First-principles data

DFT-PBEsol gives an ultrathin sheet of ZrNCl (ε$_{biax}$ = +1.2% in plane) a lowest zone-center optical phonon frequency (negative if imaginary) of 72.19 1/cm.
DFT-PBEsol gives zinc-blende CdSe (F-43m) a crystallographic density D$_{x}$ of 5.614 g/cm³, a ⟨d$_{NN}$⟩ of 2.639 angstrom, a lattice constant a of 6.095 angstrom and an average nearest-neighbor distance at the 4-coordinate Cd site of 2.639 angstrom. In the lab, it shows a density of 5.74 g/cm³ (zincblende, 300 K) and a = 6.05 Å (sphalerite, 298 K).
r2SCANh gives BaSrHfTiO$_{6}$ (F$\bar{4}$3m, #216) (-2.25% (001) biaxial strain, out-of-plane dimension fixed) a calculated E$_{g}$^dir of 3.885 eV.
revTPSS predicts that GeSi9 (I-4m2) (remark: doubtful: it includes the strain energy of another functional's geometry) has a formation enthalpy of 0.01 eV per atom.
DFT-PBEsol predicts that BaZnCd$_{2}$O$_{4}$ (P4/mmm, #123) has a formation enthalpy of -1.12 eV per atom.
DFT-PBE predicts that ordered Mg$_{0.25}$Zn$_{0.75}$O (Amm2, #38) ([100] axis strained uniaxially by +1%) has a m$_{h}$* (harmonic average over directions) of 0.674 m₀.
DFT-PBEsol gives CoNiGeSi (Pmc2$_{1}$, #26) (under uniaxial strain of +3% in the [100] direction, other dimensions fixed) a D(E) averaged from about 0.2 eV below to about 0.2 eV above E$_{F}$ of 0.356 states/eV per atom, a strain energy of 7.301 meV per atom and a σ$_{uniaxial}$ (tensile > 0) of 5.831 GPa.
DFT-r2SCAN gives ZrTiTa4Si12 (P2) a D(E) averaged from about 0.4 eV below to about 0.4 eV above E$_{F}$ of 0.241 states/eV per atom.
DFT-r2SCAN gives Ag$_{3}$CuSn$_{2}$ (Immm, #71) a formation enthalpy of 0.10 eV per atom.
rigid-ion Morse (force field) gives Mg3ZnO4 (Cmmm) (-2.4% uniaxial strain along [010], other dimensions held) (remark: without LO-TO splitting) a top zone-centre optical mode of 729 1/cm.
GFN1-xTB (tight binding) predicts that fcc Cu ([110] axis strained uniaxially by +0.8%) has a V/N of 14.0 Å^3/atom. As measured, unstrained Cu (Fm-3m) has a volume of 11.81 Å³/atom (diffraction).
DFT-PBEsol predicts that defect chalcopyrite CdGa$_{2}$Se$_{4}$ has a m$_{h}$* (harmonic average over directions) of 0.275 m₀.
r2SCAN+rVV10 predicts that cubic perovskite RbCdCl$_{3}$ has a V/N of 27.8 Å^3/atom. When RbCdCl3 (Pnma) is measured, the volume is 26.90 Å³/atom (diffraction).
GFN1-xTB (tight binding) predicts that Ti3SeS2 (P-6m2) (-1% uniaxial strain along [0001]) has a V/N of 16.5 Å^3/atom.
MACE-MPA-0 (machine-learned potential) predicts that CoCuAl2 (Fm-3m) has a lowest zone-center optical phonon frequency (negative if imaginary) of 135.6 1/cm.
PBE+D3+SOC gives CsCu$_{3}$S$_{2}$ (P$\bar{3}$m1, #164) a m$_{h}$* (harmonic average over directions) of 0.746 m₀.